Task: estimate the PBEsol result for PbSO3 in P21/m.
Answer: calculated minimum direct band gap 3.258 eV

Q: What does WC give for double perovskite Ba2CaOsO6 (biaxial ε∥ = -0.5%, (111) plane) (remark: not the ground state)?
A: The electronic density of states near the Fermi level (within about 0.2 eV) is 0.542 states/eV per atom, the spin polarization P close to the Fermi level is 53.60 % and the largest local magnetic moment (spin contribution) is 0.872 μB.

Q: What does PBEsol give for CsH2PO4 in P21/m (-4.5% uniaxial strain along [001]) (remark: doubtful: two programs disagree under PBEsol; without LO-TO splitting)?
A: The ω_max(Γ) is 2498 cm^-1.
Experimentally, unstrained CsH2PO4 (P21) has a highest zone-centre phonon of 2680 cm⁻¹ (80 K, Raman).

Q: What does GFN1-xTB (tight binding) give for Ga2SiO5 in Pnma (biaxial ε∥ = -2%, (010) plane)?
A: The energy difference ΔE with respect to the unstrained lattice is 5.703 meV/atom and the mean biaxial stress (tension positive) is -3.806 GPa.

Q: What does PBE+D3(BJ) give for ordered WSe1.75Te0.25 in P3m1 (biaxial ε∥ = +1%, (0001) plane)?
A: The effective mass of electrons is 0.53 m_0.

Q: What does EAM (force field) give for Co3Pt2Ni3 in P4mm?
A: The lowest optical phonon frequency at Γ (imaginary shown as negative) is 91.64 cm^-1.

Task: estimate the GW (G0W0@PBEsol) result for BeBrCl in Ima2.
Answer: calculated minimum direct band gap 8.295 eV

Q: What does PBEsol give for ordered ZnS0.5Se0.5 in P3m1?
A: The ε(0) is 9.5.

Q: What does rev-vdW-DF2 give for HfC in P63/mmc?
A: The V/N is 13.0 Å3/atom.

Task: estimate the PET-OMat-S (machine-learned potential) result for GaAlPSb in Pmm2.
Answer: isotropic shear modulus μ (Hill approximation) 35.59 GPa, Young's modulus E in the Hill approximation 88.88 GPa, Poisson's ratio from the Hill-averaged bulk and shear moduli 0.249, HV (empirical estimate) 5.374 GPa, isotropic aggregate VP 5.090 km/s and shear sound speed (polycrystalline) 2.944 km/s

Task: estimate the PBE+D3 result for Mg3Zn4O7 in R3m (R3m order with 29% unlike pairs).
Answer: V/N 12.2 Å3/atom

Q: What does PBEsol give for ordered Hf0.5Ti0.5O2 in Pmn21 (uniaxially strained by +1.5% along [010])?
A: The energy difference ΔE with respect to the unstrained lattice is 0.795 meV/atom and the uniaxial stress σ (positive in tension) is 0.990 GPa.

Q: What does revTPSS give for ZrTaC2 in R-3m?
A: The electronic density of states near the Fermi level (within about 0.2 eV) is 0.284 states/eV per atom and the Fermi velocity averaged over the Fermi surface is 7.255 10⁵ m/s.

Q: What does MACE-MPA-0 (machine-learned potential) give for ScGaAl2N4 in P3m1 (P3m1 chemical order, 30% hetero-pairs)?
A: The V/N is 11.8 Å3/atom.

Task: estimate the PBE result for ordered Sn0.25Si0.25Ge0.5 in P3m1.
Answer: V/N 25.8 Å3/atom

Task: estimate the PBEsol result for La2CoSnO6 in Fm-3m.
Answer: net spin moment 0.30 μ_B/atom